Calculated properties

Au5Pb2O6 (space group P-31m, no. 162)
functional: LDA
formation energy from the elements: -0.47 eV per atom

Fe3Pt2Mn (space group P4/mmm, no. 123)
functional: GGA-PBEsol
remark: doubtful
magnetic moment per atom: 2.02 μB/atom

ordered AlP0.2As0.8 (space group R3m, no. 160)
functional: GGA-PBEsol
cell volume per atom: 22.4 Å³/atom

Cu2In2SSe3 (space group C2, no. 5)
functional: GGA-PBEsol
remark: doubtful: it includes the strain energy of another functional's geometry
formation energy from the elements: -0.43 eV per atom

AlGa2N3 (space group Cc, no. 9)
functional: HSE
theoretical minimum vertical band gap: 3.828 eV
experimental value: AlGa2N3 (alloy, P63mc): band gap = 4.09 eV (film, photoluminescence peak)

6H-silicon carbide, +1.6% biaxial strain in the (0001) plane
functional: GW (G0W0@PBE)
theoretical VBM–CBM gap: 2.74 eV
experimental value: unstrained SiC (6H, P63mc): band gap = 2.9 eV

Mo2SSe2Te (space group Pm, no. 6)
functional: HSE06@PBE
theoretical minimum vertical band gap: 1.397 eV

γ-MgH2 (space group Pbcn)
functional: GGA-PBE
cell volume per atom: 10.0 Å³/atom
experimental value: MgH2 (P42/mnm): volume = 10.27 Å³/atom (diffraction)

Cd2Mg2S3Te (space group Pmmm, no. 47), at 2 GPa
functional: GGA-PBEsol
DOS within ~0.2 eV of EF: 0.082 states/eV per atom

Ba3ZrPb2O9 (space group P-3m1, no. 164)
functional: SevenNet-0+D3(BJ) (machine-learned potential)
lowest ω_opt(Γ) (< 0 if imaginary): -80.61 cm-1

Cu2ScAlO4 (space group P-3m1)
functional: GGA-PBE
density: 4.688 g/cm3
average nearest-neighbour interatomic distance: 1.902 Å
cell parameter a: 3.061 Å
lattice parameter c: 11.48 Å
mean distance between the scandium site and the 6 closest atoms: 2.079 Å

ordered Cs0.5Rb0.5H (space group P4/mmm, no. 123)
functional: GGA-PBE
lowest ω_opt(Γ) (< 0 if imaginary): 17.21 cm-1
ε∞ (isotropic average): 3.417
directionally averaged long-wavelength refractive index: 1.849
birefringence n∥ − n⊥ relative to the optic axis: -0.008